{"compound": "δ2-MoN", "experiment": "MoN (hexagonal): density 9.2 g/cm³ (298 K)", "method": "DFT (PBE)", "cell parameter a [Å]": 2.858, "cell length c [Å]": 5.689, "density ρ [g cm⁻³]": 9.074, "average nearest-neighbor distance ⟨dNN⟩ [Å]": 2.178, "mean Mo–neighbor distance (6 nearest neighbors) [Å]": 2.178}
{"compound": "InSe", "system": "two-dimensional crystal, two layers, turned 180°, Se over a hollow", "method": "PBE+D3(BJ)", "cell parameter a [Å]": 4.034, "average nearest-neighbor distance ⟨dNN⟩ [Å]": 2.663, "z_max − z_min of the atomic positions [Å]": 13.63, "center-to-center interlayer distance [Å]": 8.258}
{"compound": "ZrPtGe", "space_group": "F-43m", "method": "DFT (PBEsol)", "cell parameter a [Å]": 6.133, "density ρ [g cm⁻³]": 10.33, "average nearest-neighbor distance ⟨dNN⟩ [Å]": 2.656, "mean Pt–neighbor distance (8 nearest neighbors) [Å]": 2.656}
{"compound": "ordered In0.5Ga0.5S0.5Se0.5", "system": "two-dimensional crystal, two layers, turned 180°, Se over Ga", "method": "PBE+D3(BJ)", "cell parameter a [Å]": 3.804, "average nearest-neighbor distance ⟨dNN⟩ [Å]": 2.513, "z_max − z_min of the atomic positions [Å]": 13.15, "center-to-center interlayer distance [Å]": 8.103}
{"compound": "Sn4S4SeTe3", "space_group": "Cm", "method": "DFT (PBEsol)", "cell parameter a [Å]": 12.88, "lattice parameter b [Å]": 8.149, "cell length c [Å]": 7.364, "density ρ [g cm⁻³]": 5.503, "average nearest-neighbor distance ⟨dNN⟩ [Å]": 2.686, "lattice parameter β (conventional cell) [deg]": 123.7}
{"compound": "CoO2", "system": "two-dimensional crystal, two layers, parallel, O over Co", "method": "PBE+D3(BJ)", "cell parameter a [Å]": 2.806, "average nearest-neighbor distance ⟨dNN⟩ [Å]": 1.871, "z_max − z_min of the atomic positions [Å]": 6.372, "center-to-center interlayer distance [Å]": 4.497}
{"compound": "CuInO2", "space_group": "P3m1", "method": "DFT (PBE)", "cell parameter a [Å]": 3.477, "cell length c [Å]": 5.496, "density ρ [g cm⁻³]": 6.072, "average nearest-neighbor distance ⟨dNN⟩ [Å]": 2.086, "mean In–neighbor distance (4 nearest neighbors) [Å]": 2.142}
{"compound": "InSbSeTe2", "system": "two-dimensional crystal, two layers, turned 180°, Te over Se", "method": "PBE+D3(BJ)", "cell parameter a [Å]": 4.176, "average nearest-neighbor distance ⟨dNN⟩ [Å]": 2.931, "z_max − z_min of the atomic positions [Å]": 16.60, "center-to-center interlayer distance [Å]": 9.796}
{"compound": "CdSc2Se4", "system": "sheet, two layers, parallel, Se over Sc", "method": "PBE+D3(BJ)", "cell parameter a [Å]": 4.171, "average nearest-neighbor distance ⟨dNN⟩ [Å]": 2.555, "z_max − z_min of the atomic positions [Å]": 22.62, "center-to-center interlayer distance [Å]": 12.78}
{"compound": "PtPdTe4", "space_group": "P2/m", "method": "PBE+D3(BJ)", "cell parameter a [Å]": 5.081, "lattice parameter b [Å]": 4.050, "cell length c [Å]": 7.017, "density ρ [g cm⁻³]": 9.337, "average nearest-neighbor distance ⟨dNN⟩ [Å]": 2.700, "lattice parameter β (conventional cell) [deg]": 90.24}
{"compound": "Cs2CdPbBr6", "space_group": "Fm-3m", "method": "DFT (PBEsol)", "cell parameter a [Å]": 11.34, "density ρ [g cm⁻³]": 4.847, "average nearest-neighbor distance ⟨dNN⟩ [Å]": 3.011, "mean Br–neighbor distance (2 nearest neighbors) [Å]": 2.836}
{"compound": "WSe2", "system": "two-dimensional crystal, two layers, parallel, Se over W", "method": "rev-vdW-DF2", "cell parameter a [Å]": 3.301, "average nearest-neighbor distance ⟨dNN⟩ [Å]": 2.543, "z_max − z_min of the atomic positions [Å]": 9.950, "center-to-center interlayer distance [Å]": 6.584}
{"compound": "InSbTe3", "system": "two-dimensional crystal, two layers, turned 180°, Te over a deeper Te", "method": "PBE+D3(BJ)", "cell parameter a [Å]": 4.257, "average nearest-neighbor distance ⟨dNN⟩ [Å]": 2.979, "z_max − z_min of the atomic positions [Å]": 17.03, "center-to-center interlayer distance [Å]": 9.913}
{"compound": "SnBiSbTe4", "system": "two-dimensional crystal, two layers, parallel, Te over a deeper Te", "method": "rVV10", "cell parameter a [Å]": 4.456, "average nearest-neighbor distance ⟨dNN⟩ [Å]": 3.137, "z_max − z_min of the atomic positions [Å]": 25.44, "center-to-center interlayer distance [Å]": 14.11}
{"compound": "C15 ZrV2", "space_group": "Fd-3m", "experiment": "a = 7.45 Å, density 6.4 g/cm³", "method": "r2SCAN meta-GGA", "cell parameter a [Å]": 7.336, "density ρ [g cm⁻³]": 6.498, "average nearest-neighbor distance ⟨dNN⟩ [Å]": 2.743, "mean Zr–neighbor distance (16 nearest neighbors) [Å]": 3.075}
{"compound": "MoSSe", "system": "two-dimensional crystal, two layers, turned 180°, S over a hollow", "method": "PBE+D3(BJ)", "cell parameter a [Å]": 3.218, "average nearest-neighbor distance ⟨dNN⟩ [Å]": 2.446, "z_max − z_min of the atomic positions [Å]": 9.501, "center-to-center interlayer distance [Å]": 6.259}
{"compound": "WSeTe", "system": "two-dimensional crystal, two layers, turned 180°, Te over Se", "method": "PBE+D3(BJ)", "cell parameter a [Å]": 3.386, "average nearest-neighbor distance ⟨dNN⟩ [Å]": 2.603, "z_max − z_min of the atomic positions [Å]": 10.78, "center-to-center interlayer distance [Å]": 7.265}
{"compound": "Pb5SnSe6", "space_group": "C2/m", "method": "r2SCAN meta-GGA", "cell parameter a [Å]": 7.538, "lattice parameter b [Å]": 13.06, "cell length c [Å]": 7.539, "density ρ [g cm⁻³]": 7.732, "average nearest-neighbor distance ⟨dNN⟩ [Å]": 3.054, "lattice parameter β (conventional cell) [deg]": 109.5}
{"compound": "Bi2SeTe2", "system": "two-dimensional crystal", "method": "r2SCAN+D3(BJ)", "cell parameter a [Å]": 4.294, "average nearest-neighbor distance ⟨dNN⟩ [Å]": 3.017, "z_max − z_min of the atomic positions [Å]": 7.410}
{"compound": "cubic GaSb", "experiment": "a = 6.095 Å (zincblende), density 5.613 g/cm³ (300 K)", "method": "DFT (PBE)", "cell parameter a [Å]": 6.211, "density ρ [g cm⁻³]": 5.309, "average nearest-neighbor distance ⟨dNN⟩ [Å]": 2.689, "mean Sb–neighbor distance (4 nearest neighbors) [Å]": 2.689}
{"compound": "Al2PbGeI2", "system": "two-dimensional crystal, two layers, turned 180°, I over Al", "method": "PBE+D3(BJ)", "cell parameter a [Å]": 3.998, "average nearest-neighbor distance ⟨dNN⟩ [Å]": 2.828, "z_max − z_min of the atomic positions [Å]": 20.66, "center-to-center interlayer distance [Å]": 12.03}
{"compound": "Li2SrNb2O7", "space_group": "I4/mmm", "experiment": "a = 3.958, c = 18.011 Å (diffraction)", "method": "DFT (PBEsol)", "cell parameter a [Å]": 3.947, "cell length c [Å]": 17.99, "density ρ [g cm⁻³]": 4.731, "average nearest-neighbor distance ⟨dNN⟩ [Å]": 2.026, "mean Nb–neighbor distance (6 nearest neighbors) [Å]": 1.980}
{"compound": "MgSiS3", "system": "two-dimensional crystal, two layers, turned 180°, S over S", "method": "rev-vdW-DF2", "cell parameter a [Å]": 3.445, "average nearest-neighbor distance ⟨dNN⟩ [Å]": 2.375, "z_max − z_min of the atomic positions [Å]": 15.58, "center-to-center interlayer distance [Å]": 9.556}
{"compound": "NbRu2Al", "space_group": "P4/mmm", "method": "DFT (PBE)", "cell parameter a [Å]": 3.114, "cell length c [Å]": 6.109, "density ρ [g cm⁻³]": 9.029, "average nearest-neighbor distance ⟨dNN⟩ [Å]": 2.670, "mean Nb–neighbor distance (8 nearest neighbors) [Å]": 2.699}